Calculated properties

formula  symmetry  case  theory  calculated smallest direct gap [eV]  measured
tetragonal InN2Sc  #123  under +3.38% shear between [100] and [001]  GW (G₀W₀@PBE)  1.361  -
H2CdO2  P-3m1  -0.5% biaxial strain in the (0001) plane  TASK  3.903  -
FeSi-type osmium monosilicide  #198  -  PBE  0.553  band gap = 0.34 eV (direct)
Al3SSe2  -  2D slab  HSE06@PBE  2.775  -
HfSnO4  R-3m  at 20 GPa  LDA  2.838  -
SnGe2O6  C222  -  LDA  2.312  -
tetragonal CdTe2Zn  #115  -  HSE06@PBE  1.577  -
trigonal PbSSeZn  #156  -  mBJ  2.244  -
orthorhombic GeSi  #44  -  PBEsol  0.373  -
orthorhombic thallium chloride (TlCl)  #63  -0.5% (100) biaxial strain  HSE06@PBE  2.870  unstrained TlCl (CsCl structure, Pm-3m): smallest direct gap = 3.41 eV (4.2 K, X6+ to X6-)
monoclinic Li4N4NbSc  #10  ε_[100] = -3%, uniaxial  HSE06  2.018  -
trigonal Al3As4Ga3P2  #156  under +1.12% shear between [1-100] and [0001]  HSE06@PBE  1.795  -
trigonal MoSSeTe2W  #156  (0001) plane strained biaxially by +1.5%, remaining dimensions unchanged  HSE06  1.074  -
rhombohedral PbSnTe2  #166  -  HSE06  0.613  -
B1 sodium iodide  -  +1.6% (110) biaxial strain  HSE06@PBE  4.524  unstrained NaI (Fm-3m): band gap = 5.9 eV (at an uncertain temperature)
cubic BiHfLiO6Ti  #216  under 12 GPa  PBEsol  1.556  -